r²SCAN gives Ba₃AgTa₂O₉ (space group C2/m, #12) (remark: elastically unstable) an elastic tensor component C11 of 250 GPa, an elastic tensor component C12 of 89.5 GPa, an elastic tensor component C13 of 99.2 GPa, an elastic tensor component C22 of 223 GPa, an elastic tensor component C23 of 88.1 GPa and an elastic tensor component C33 of 236 GPa.
r²SCAN+rVV10 gives SrBiCuSe₃ (space group P2₁/m, #11) a hole effective mass along b of 0.43 mₑ.
r²SCAN gives Ti₂Ni₂Pt₂ZnAl (space group P-4m2, #115) an unscreened intraband plasma energy of 4.11 eV, an energy of the lowest-lying plasmon of 15.39 eV, a total solar absorptance of an opaque surface of 46 %, a visible transmittance T_vis at a film thickness of 10 nm of 24 %, a hyperbolic bandwidth of 0.00 eV and an average interband ε₂ between 800 and 2500 nm of 29.
r²SCAN predicts that TaB (space group Cmcm) has a resistivity–mean free path product along the worst axis of 19.3 ×10⁻¹⁶ Ω m².
r²SCAN predicts that Li₄RhSnO₆ (space group C2, #5) has an oxygen 2p occupation number per atom of 5.1 and a centre of gravity of the occupied O 2p states with respect to the top of the valence band of -3.20 eV.
r²SCAN predicts that BaTh₂NpN₅ (space group Immm, #71) has a minimum Np–N interatomic distance of 2.06 Å, a minimum Th–N interatomic distance of 2.34 Å and a minimum Ba–N interatomic distance of 3.13 Å.
r²SCAN gives Re₃N (space group P-6m2, #187) a bulk modulus B_0 of 417 GPa. In experiments on it, the bulk modulus is 395 GPa (hexagonal, powder, experimental bulk modulus from cited work).
r²SCAN predicts that Sc₆CoCu₅ (space group Immm, #71) has a resistivity–mean free path product along the worst axis of 20.1 ×10⁻¹⁶ Ω m².
r²SCAN predicts that AuSbSe (space group Pm, #6) has a density of states at the Fermi level with spin-orbit coupling of 0.31 per eV per atom.
r²SCAN+U gives KMn(SO4)2 (space group P-1) a conduction-band density-of-states effective mass of 8.3 mₑ, an effective DOS N_c (T = 300 K) of 6e+20 cm^-3, an energy separation to the next conduction band of the same spin of 4.75 eV, a separation between E_c↑ and E_c↓ of 2.15 eV, a valence-band hole effective mass of 2.8 mₑ and an effective hole mass for density of states calculations of 3.1 mₑ.
r²SCAN+U+rVV10 gives ordered CuI₀.₅Cl₁.₅ (space group Pm, #6) an EFG V_zz (I) of -53.1 ×10²¹ V/m², an iodine electric field gradient (EFG) asymmetry parameter of 0.44, an abs(C_Q) for I of 883 MHz and a highest pure quadrupole resonance frequency of iodine of 256 MHz.
HSE gives Tl₂Pd₂US₄ (space group C2/m, #12) a computed band gap of 0.0 eV.
r²SCAN+rVV10 shifted to the HSE06 gap predicts that BaLaCuTeS₂ (space group Cmcm, #63) has a real part of the refractive index for E ∥ a at 589 nm of 2.75, an index of refraction for b-polarized light (589 nm) of 2.63 and a refractive index n in the crystallographic c direction at λ = 589 nm of 2.73.
r²SCAN predicts that Ca₂Cu₅Zn₄ (space group Fmmm, #69) has a real part of the relative permittivity at 633 nm of -14 and an optical dielectric constant (imaginary part, 633 nm) of 11.
r²SCAN+rVV10 gives CaBrCl (space group P2₁/m, #11) a valence-band hole effective mass at an angle of 6° to a of 0.64 mₑ, a hole effective mass along b of 2.1 mₑ and a hole mass 6° off the ab-plane normal of 6.7 mₑ.
r²SCAN predicts that MoRu5 (space group Cm) has a molybdenum 4d occupation number per atom of 5.1, a band center ε_4d − E_F of occupied Mo states of -2.92 eV, a ruthenium 4d occupation number per atom of 7.2 and a band center ε_4d − E_F of occupied Ru states of -3.09 eV.
r²SCAN predicts that Sr₆Ca₃Ir (space group Cmcm, #63) has an atomic volume of 47 Å³/atom.
HSE gives RbAg2PSe4 (space group I-42m) a computed E_g (direct) of 1.76 eV and a computed electronic band gap E_g with SOC included of 1.29 eV.
r²SCAN predicts that LaMgPd (space group Pnma) has a shear elastic modulus of 17.2 GPa, a Young modulus of 47.2 GPa, a Poisson coefficient of 0.37, a crystallographic density D_x of 6.24 g/cm^3, a B of 62.0 GPa and an elastic anisotropy index Aᵁ of 1.3.
r²SCAN gives La₃SnSi (space group Cmmm, #65) a bulk modulus B_0 of 53 GPa.
r²SCAN+rVV10 predicts that Zn(O₂)F₂ (space group P2/c, #13) has an electron m* (∥ c) of 6.8 mₑ and an electron effective mass along [010] of 12 mₑ.
r²SCAN predicts that Y₂NiRuZn (space group Imm2, #44) has an average interband ε₂ between 800 and 2500 nm of 39.
r²SCAN predicts that Y2Rh5Ge2Bi (space group P4/mbm) has a color coordinate L* of 75, a CIELAB red-green coordinate a* of -2, a yellowness (b*) of 3 and a colour coordinate C* (CIELAB) of 3.
r²SCAN predicts that Sr₂MgZn₃Ge₄ (space group P-4m2, #115) has a shear elastic modulus of 39.3 GPa, a Young modulus of 97.2 GPa, a Poisson coefficient of 0.24, a crystallographic density D_x of 5.45 g/cm^3, a B of 61.3 GPa and an elastic anisotropy index Aᵁ of 0.18.
r²SCAN predicts that LaY2Pt2 (space group P4/mbm) (remark: elastically unstable) has a crystallographic density D_x of 9.52 g/cm^3.
r²SCAN shifted to the HSE06 gap predicts that LiTl₂Rh₃F₁₂ (space group R-3m, #166) has a photon energy at which the direct absorption coefficient reaches 1 μm⁻¹ of 3.64 eV, a computed absorption threshold measured from the band-gap energy of 0.18 eV, a photon energy at which the direct absorption coefficient reaches 10 μm⁻¹ of 3.86 eV, a linear absorption coefficient (direct transitions, 589 nm) of 0.00 per μm and a theoretical maximum power conversion efficiency of a 0.5 μm thick solar cell from direct absorption of 0.8 %.
r²SCAN+U gives CaFe₂Ti₂(PO₄)₆ (space group R3, #146) a spontaneous magnetization of 0.21 T.
r²SCAN+rVV10 predicts that Ba2Au2BiAs (space group P-6m2) has an ε_2 at 0.5 eV excluding the intraband (Drude) term of 2.1, an ε_2 at 0.75 eV excluding the intraband (Drude) term of 5.6, an ε_2 at 1 eV excluding the intraband (Drude) term of 13, an ε_2 at 1.25 eV excluding the intraband (Drude) term of 11, an ε_2 at 1.5 eV excluding the intraband (Drude) term of 9.5 and an ε_2 at 2 eV excluding the intraband (Drude) term of 19.
r²SCAN+SOC gives MgSc₂O₄ (space group Fd-3m, #227) a valence-band Δ_SO of 0.035 eV, a spin splitting ΔE_VB of 0.00 meV, a linear spin-splitting coefficient for holes of 0.00 eV Å, a spin-orbit-induced spin splitting in the conduction band of 0.00 meV and a conduction-band spin-splitting coefficient α of 0.00 eV Å.
r²SCAN predicts that Y₂AuSn (space group Amm2, #38) has an ε_2 at 3 eV excluding the intraband (Drude) term of 8.3 and an ε_2 at 5 eV excluding the intraband (Drude) term of 11.
r²SCAN predicts that Y2Fe17C2 (space group C2/m) has a resistivity–mean free path product along the worst axis of 30.1 ×10⁻¹⁶ Ω m² and a charge-current spin polarization P_j of 66 %.
r²SCAN shifted to the HSE06 gap gives KNa₂CuH₄ (space group I-4, #82) a photon energy at which the direct absorption coefficient reaches 1 μm⁻¹ of 3.01 eV, a computed absorption threshold measured from the band-gap energy of 0.46 eV, a photon energy at which the direct absorption coefficient reaches 10 μm⁻¹ of 3.65 eV, a linear absorption coefficient (direct transitions, 589 nm) of 0.00 per μm and a theoretical maximum power conversion efficiency of a 0.5 μm thick solar cell from direct absorption of 3.6 %.